First-principles data

| formula | space group | case | experimental value | method | average volume per atom [A^3/atom] |
|---|---|---|---|---|---|
| Cs2Se (caesium selenide) | Fm-3m | - | - | r²SCAN+rVV10 | 48 |
| CrSeBr (chromium selenide bromide) | P42/mmc | - | - | r²SCAN+rVV10 | 23 |
| CeNiGa | P-62m | - | - | DFT-r2SCAN | 18 |
| Li5NiCuSi2 | P3m1 | - | - | DFT-PBEsol | 13 |
| AuTh2ON | I-4m2 | - | - | DFT-r2SCAN | 20 |
| Tl6In6Se11S | C2/m | - | - | r²SCAN+rVV10 | 26 |
| CeCl2F6 | C2/m | - | - | r²SCAN+rVV10 | 17 |
| Y2Ge2O7 (yttrium pyrogermanate) | Cmc21 | spin-paired calculation | Y2Ge2O7 (P41212): volume = 13.02 Å³/atom (diffraction) | DFT-r2SCAN | 11 |
| CuZnSeBr | P3m1 | - | - | DFT-r2SCAN | 23 |
| LiAsTe2 | P3m1 | - | - | DFT-r2SCAN | 28 |
| CsRuHgAs | Cmcm | - | - | DFT-r2SCAN | 30 |
| Ni11P4 | P1 | - | - | DFT-r2SCAN | 11 |
| La4C3Br2 | C2/m | - | - | DFT-r2SCAN | 24 |
| Ca5Rh6Sb6 | Im-3m | - | - | DFT-r2SCAN | 22 |
| NaSbP2S6 | P21 | - | - | DFT-r2SCAN | 24 |
| KSnBiAs2 | P3m1 | - | - | r²SCAN+rVV10 | 30 |
| LaB2C2 | P4/mbm | - | volume = 11.55 Å³/atom (diffraction) | DFT-r2SCAN | 12 |
| CaIrO3 | Cmcm | - | volume = 11.34 Å³/atom (diffraction) | r²SCAN+rVV10 | 11 |
| ordered Mg0.5Zn0.5O | Pmc21 | - | - | DFT-HSE06 | 12 |
| CsSrPSe2S2 | Pnma | - | - | r²SCAN+rVV10 | 28 |
| MgGa2I4 | C2/m | - | - | r²SCAN+rVV10 | 34 |
| KAlSi2O6 | P21 | - | KAlSi2O6 (I41/a): volume = 14.43 Å³/atom (diffraction) | DFT-PBEsol | 15 |
| LaOs2GeSi | I4mm | - | - | r²SCAN+rVV10 | 18 |
| Cs2LiNbS4 | P-1 | - | volume = 30.37 Å³/atom (diffraction) | r²SCAN+rVV10 | 30 |